Simulation summary

Compound & Symmetry & System & lab value & Functional & Calculated direct gap E$_g$,dir [eV] \\
\hline
lithium gold oxide (LiAuO) & Fddd & - & - & WC & 0.690 \\
InScN2 & P3m1 & - & - & GW (G0W0@LDA) & 2.325 \\
SrTiO$_3$ (strontium titanium trioxide) & P4mm & - & SrTiO3 (Pm-3m): smallest direct gap 3.85 eV (spectroscopic ellipsometry at room temperature) & GW (G0W0@PBE) & 3.891 \\
InLiH$_2$F$_2$ & R3m & at 8 GPa & - & LDA & 2.626 \\
scandium gallium aluminum nitride (Sc$_2$Ga$_3$AlN$_6$) & P3m1 & - & - & LDA & 1.743 \\
potassium lithium bismuth chloride (K$_2$LiBiCl$_6$) & P4/mmm & - & - & HSE06@PBE & 2.029 \\
tetragonal perovskite barium metatitanate & - & - & smallest direct gap 3.05 eV (298 K, optical absorption) & HSE06 & 3.584 \\
matlockite-type BaFCl & P4/nmm & +2.4% biaxial strain in the (001) plane & - & HSE06@PBE & 6.966 \\
ordered Ba$_{0.5}$Ca$_{0.5}$ZrO$_3$ & P4/mmm & on the lattice of BaSrZr2O6 & - & LDA & 3.420 \\
CuAuBrI & Pmm2 & at 6 GPa & - & LAK & 0.508 \\
ordered Ge$_{0.5}$Si$_{0.5}$O$_2$ & Cmmm & -1% uniaxial strain along [001] & - & PBE & 3.060 \\
ordered Sc$_{0.25}$Ga$_{0.5}$Al$_{0.25}$N & P$\bar{4}$2m & at 16 GPa & - & HSE06 & 4.822 \\
ordered Si$_{2.5}$Ge$_{0.5}$N$_4$ & Pm & +4.5% biaxial strain in the (001) plane & - & GFN1-xTB (tight binding) & 3.453 \\
ScSb3Se3Te3 & Cm & - & - & HSE06 & 1.246 \\
rutile magnesium difluoride & P4$_2$/mnm & +0.8% biaxial strain in the (001) plane & unstrained MgF2 (P42/mnm): band gap 12.2 eV & HSE06@PBE & 9.049 \\
27R-carborundum & - & +1.2% uniaxial strain along [1-100] & unstrained SiC (3C, F-43m): smallest direct gap 6.0 eV (298 K) & PBEsol & 3.043 \\
ordered Si$_{0.5}$Sn$_{0.5}$ & P6$_3$mc & - & - & r2SCAN & 0.456 \\
WMoSeTe3 & P3m1 & +2.25% shear strain between [11-20] and [1-100] & - & r2SCAN & 1.102 \\
cesium potassium telluride (CsKTe) & F$\bar{4}$3m & - & - & LDA & 2.242 \\
HfZrSeS3O2 & - & sheet, +2% biaxial strain in its plane & - & PBEsol & 1.432 \\
ZnSO4 & F-43m & - & - & LAK & 4.941 \\
ordered Al$_{0.25}$Ga$_{0.75}$P & P$\bar{4}$3m & +1.2% biaxial strain in the (001) plane & - & GW (G0W0@PBEsol) & 1.916 \\
W4S3Se5 & P3m1 & +2.25% uniaxial strain along [0001], other dimensions held & - & AM05 & 0.961 \\
Ce2SrPbO6 & R3 & -3% biaxial strain in the (11-20) plane & - & HSEsol & 3.616 \\
α-caesium tin iodide & Pm$\bar{3}$m & -0.8% uniaxial strain along [001] & - & HSE06 & 0.754 \\
Ta3SbO10 & Pm & - & - & mBJ & 2.621 \\
Li3AgCl3Br & I4mm & - & - & PBE & 3.231 \\
ordered Ga$_{0.5}$Al$_{0.5}$NO$_4$ & C2 & +0.8% biaxial strain in the (001) plane & - & HSE06@PBE & 6.235 \\
CuAu-ordered Al$_{0.5}$Ga$_{0.5}$N & - & - & - & GW (G0W0@PBEsol) & 4.564 \\
GaB$_2$N$_3$ & Cmcm & on the lattice of AlB2N3 & - & r2SCAN+rVV10 & 3.127 \\
K4NaCl5 & C2/m & +1% biaxial strain in the (001) plane & - & HSE06@PBE & 6.221 \\
ordered Ge$_{0.75}$Si$_{0.25}$O$_2$ & P2 & +0.5% biaxial strain in the (001) plane & - & PBE0@PBE & 5.184 \\